Computed values

α-ZrW2O8 | BLYP | elastic constant C33 134 GPa | elastic constant C44 27.7 GPa | elastic constant C66 27.7 GPa [experiment: C44 27.4 GPa (alpha, cubic, 300 K, resonant ultrasound)]
H4B2O4 (P2_1/c) | r2SCAN+D4 | unit-cell parameter a 7.205 angstrom | unit cell dimension b 7.623 angstrom | unit cell dimension c 6.883 angstrom | lattice parameter β 114.53 °